Simulation summary

Calculations on monoclinic SnSi₇C₈ (Pm) with GFN1-xTB (tight binding) (remark: without LO-TO splitting) yield an ω_max(Γ) of 849 cm⁻¹. Calculations on tetragonal SrNbO₃ (P4/mbm) with LDA yield a V/N of 13 Å³/atom. As measured, SrNbO3 (Pnma) has a volume of 13.07 Å³/atom (diffraction). With PET-MAD-S 1.6 (machine-learned potential), we obtain for orthorhombic ScTi₃C₄ (Cmmm) (+3% biaxial strain in the (010) plane) a V/N of 11 Å³/atom. Calculations on triclinic AgPdV₂F₁₁ (P1̄) with PBE+U yield a V/N of 14 Å³/atom. With r2SCAN, we obtain for hexagonal ScTlS₂ (P6₃/mmc) (-2% biaxial strain in the (10-10) plane) a calculated bandgap energy of 1.1 eV. In the lab, unstrained ScTlS2 (P63/mmc) shows a band gap of 1.51 eV (optical). Calculations on monoclinic BaMn₃Fe₄O₁₂ (C2/m) with PBE+U yield a highest spin magnetic moment among all atomic sites of 4.230 μ_B. With SevenNet-0 (machine-learned potential), we obtain for tetragonal FeNi₆Al (P4/mmm) a lowest optical-branch frequency at the BZ center (negative for an imaginary mode) of 116.4 cm⁻¹. With PBEsol, we obtain for wolframite-type ScNbO4 (P2/c) (+2% biaxial strain in the (001) plane) an E_strain of 7.581 meV atom⁻¹ and an average in-plane normal stress (+ tensile, − compressive) of 5.409 GPa. Calculations on orthorhombic ZrTi₃O₈ (C222) (+3% uniaxial strain along [001], other dimensions held) with PET-OMat-S (machine-learned potential) yield an E_strain of 9.231 meV atom⁻¹ and a longitudinal stress in uniaxial tension (+) or compression (−) of 7.768 GPa. With PBE, we obtain for orthorhombic TiRuSi (Pnma) (+4.5% shear strain between [001] and [010]) a mean nearest-neighbour distance of 2.476 Å, a minimum first-shell distance around Ti of 2.684 Å and a distance from Ti to its farthest first-shell neighbor of 3.496 Å. With r2SCAN, we obtain for LuYSc2O6 (P4/mmm) (on the lattice of LuYAl2O6) a me* of 0.45 m_0. With PET-OMAD-S+D3(BJ) (machine-learned potential), we obtain for trigonal Sc₂Te₂ClI (P3m1) a lowest optical-branch frequency at the BZ center (negative for an imaginary mode) of 31.68 cm⁻¹. Calculations on rhombohedral RuNiGe₄ (R3̄m) with PBEsol yield a DOS within ~0.2 eV of EF of 0.483 states/eV per atom. With PBE+D3(BJ), we obtain for trigonal WMo₃S₃Se₅ (P3m1) (-2.4% biaxial strain in the (0001) plane) a lattice constant a of 3.150 Å, a cell parameter along the c axis of 25.21 Å, a crystallographic density Dx of 7.382 g/cc, a mean nearest-neighbour distance of 2.452 Å, a minimum first-shell distance around S of 2.391 Å and a distance from S to its farthest first-shell neighbor of 2.400 Å. Calculations on Be2Ge (Fm-3m) with PBE yield a V/N of 13 Å³/atom. Calculations on trigonal Co₃NiSiGe (P3m1) with PBEsol yield a ΔEf of -0.3 eV per atom. With PBEsol, we obtain for a sheet of Mg₂Cd₂I₅Cl₃ (+4% biaxial strain in its plane) a valence band maximum below the vacuum level of 6.4 eV. Calculations on monoclinic W₃Ti₄MoSi₈ (Pm) with LDA yield a V/N of 14 Å³/atom. With PBEsol, we obtain for rhombohedral Li₂TaNbO₆ (R3̄) (+1.5% uniaxial strain along [11-20]) a V/N of 11 Å³/atom. Calculations on rhombohedral ScNbPS₂ (R3m) with PET-OMat-S (machine-learned potential) (remark: doubtful: it includes the strain energy of another functional's geometry) yield a ΔEf of -1.2 eV per atom. With PBEsol, we obtain for tetragonal RbLaTiO₄ (I4mm) (-2.4% biaxial strain in the (100) plane, other dimensions held) a mean nearest-neighbour distance of 2.156 Å, a minimum first-shell distance around Ti of 1.731 Å and a distance from Ti to its farthest first-shell neighbor of 1.928 Å. With PBE+D3(BJ), we obtain for trigonal WMoS₃Se (P3m1) (-1% biaxial strain in the (0001) plane) a lattice constant a of 3.151 Å, a cell parameter along the c axis of 12.30 Å, a crystallographic density Dx of 7.139 g/cc, a mean nearest-neighbour distance of 2.420 Å, a minimum first-shell distance around W of 2.399 Å and a distance from W to its farthest first-shell neighbor of 2.520 Å. Calculations on tetragonal CsSrAl₇Ge (P4mm) with PBEsol (remark: doubtful) yield a DOS within ~0.2 eV of EF of 0.308 states/eV per atom. Calculations on a sheet of BiSb3Se6 with PBEsol yield an EA of 5.1 eV.